Crystal, Space group, Theory, Remark, Result, measured
TaN, "P6/mmm, hexagonal", DFT-r2SCAN, -, magnetic moment per atom 0.00 Bohr magnetons per atom, -
Cs3TlPb4, "Pmmn, orthorhombic", DFT-r2SCAN, -, volume 50.1 Å³ per atom, -
Cs2Li2Al3Cl13, "P1, triclinic", "PBEsol, harmonic", -, "softest optical mode frequency at q = 0 in GGA-PBEsol (negative if unstable) 25 cm^-1; PBEsol wavenumber of the highest mode at q = 0 with no LO-TO correction 515 cm^-1; minimum phonon wavenumber over wave vectors that double the unit cell (DFT-PBEsol, negative when imaginary) 18 cm^-1; GGA-PBEsol frequency of the leading phonon instability (negative, 0 if absent) 0 cm^-1; maximum lattice vibrational frequency at the PBEsol level 530 cm^-1; mean vibrational frequency calculated with the PBEsol functional 180 cm^-1", -
YTiO2N, "P2_12_12_1, orthorhombic", HSE06+D3, -, theoretical minimum vertical gap between the valence and conduction bands 2.98 eV; mass per unit volume 5.50 g/cm3; energy above the convex hull of competing phases 60 meV atom⁻¹, -
Ti3Nb2WAl2, "R3m, rhombohedral", DFT-r2SCAN, -, formation enthalpy -0.23 eV/atom, -
ThIr, Cmcm, DFT-r2SCAN, -, volume 23.4 Å³ per atom, -
UGeTe, P4/nmm, DFT-r2SCAN, -, volume 25.9 Å³ per atom, UGeTe (I4/mmm): volume 24.73 Å³/atom (diffraction)
BiTh3Se4Cl, "Amm2, orthorhombic", HSEsol, -, magnetic moment per atom 0.00 Bohr magnetons per atom, -
Cs2Mn2Au15, "R-3m, rhombohedral", DFT-r2SCAN, -, mass per unit volume 13.78 g/cm3; energy above the convex hull of competing phases 128 meV atom⁻¹; cohesive energy (E_coh) 3.20 eV/atom; density of states at the Fermi energy 0.27 per eV per atom, -
ordered BiIn0.5Ga0.5O3, "Pm, monoclinic", DFT-HSE06, -, theoretical minimum vertical gap between the valence and conduction bands 4.00 eV, -
NaVMo2O8, P2, r2SCAN+U, -, formation enthalpy -2.11 eV/atom, -
Li7GdAg2, "C2/m, monoclinic", DFT-r2SCAN, the magnetic order is undecided, site magnetic moment (max.) 7.34 μ_B; saturation magnetisation μ_0M_s 0.00 T; absolute value of the spin polarization at E_F 0.0 %; min(E_non-FM) − E_FM -2 meV per magnetic atom, -